We ran LDA on rhombohedral Li2CdZnSb2 in R3m and found that its volume is 22.0 Å3/atom.

We ran r²SCAN+D3(BJ)-ATM on Y2GeCl2 in C2/m and found that its volume is 26.4 Å3/atom.

When monoclinic Cr2GaC in C2/m is calculated with HSE06 (remark: doubtful), the volume is 12.6 Å3/atom.

We ran PBEsol+D3(BJ) on cubic Mg3HgSe4 in P-43m (+0.8% biaxial strain in the (111) plane) and found that its volume is 26.8 Å3/atom.

When YK2BiSeS3 in Pm is calculated with r2SCAN, the volume is 27.4 Å3/atom.

We ran vdW-DF3-opt1 on CaCdO2 in P4/mmm and found that its volume is 13.2 Å3/atom.

When tetragonal TaMo7 in P4/mmm is calculated with AM05, the volume is 15.5 Å3/atom.

We ran WC on tetragonal HfZn in P4/mmm and found that its volume is 17.2 Å3/atom.

When ScTa2Ga4 in I4/mmm is calculated with r2SCAN, the volume is 17.1 Å3/atom.

When monoclinic Hf2Zr4B3C in C2 is calculated with r²SCAN+SOC, the volume is 16.5 Å3/atom.

We ran OFR2 on rhombohedral Hf5Si in R32 and found that its volume is 20.1 Å3/atom.

We ran B3LYP on triclinic AlGa3Te6 in P1 and found that its volume is 35.0 Å3/atom.

When tetragonal Pb5Au2O8 in I4/mmm is calculated with MACE-MPA-0 (machine-learned potential), the volume is 16.5 Å3/atom.

As measured, Ga2O3 (C2/m) at ambient pressure has a volume of 10.44 Å³/atom (273 K, diffraction). When rhombohedral Ga2O3 in R-3 (at 9 GPa) is calculated with LDA, the volume is 9.6 Å3/atom.

We ran rVV10 on trigonal ScGe2GaSe5 in P3m1 and found that its volume is 24.3 Å3/atom.

When tetragonal LaYV2O8 in I-4 is calculated with PBEsol, the volume is 12.4 Å3/atom.

When unstrained GaAs (F-43m) is measured, the volume is 22.59 Å³/atom (diffraction). We ran PET-OMat-S (machine-learned potential) on zinc-blende GaAs in F-43m (+4.5% uniaxial strain along [001]) and found that its volume is 24.3 Å3/atom.

When cubic LiYPtSn in F-43m is calculated with PBEsol, the volume is 18.3 Å3/atom.

When ErCu4Zn in F-43m is calculated with OFR2, the volume is 14.2 Å3/atom.

In the lab, LaCoO3 (Pm-3m) shows a volume of 11.15 Å³/atom (diffraction). We ran MACE-MPA-0 (machine-learned potential) on rhombohedral perovskite LaCoO3 and found that its volume is 12.0 Å3/atom.

Experiment gives unstrained Ba3Nb2O8 (R-3m) a volume of 17.29 Å³/atom (diffraction). When palmierite-type Ba3Nb2O8 (-2% biaxial strain in the (10-10) plane) is calculated with LDA, the volume is 16.1 Å3/atom.

We ran r²SCAN+SOC on tetragonal Au2In3Ag in P-4m2 and found that its volume is 22.7 Å3/atom.

When tetragonal NaIn3P2Te2 in P-4m2 (-3% biaxial strain in the (001) plane) is calculated with r2SCAN, the volume is 30.4 Å3/atom.

We ran PBEsol on monoclinic InMoO4F in C2/m (at 6 GPa) and found that its volume is 14.0 Å3/atom.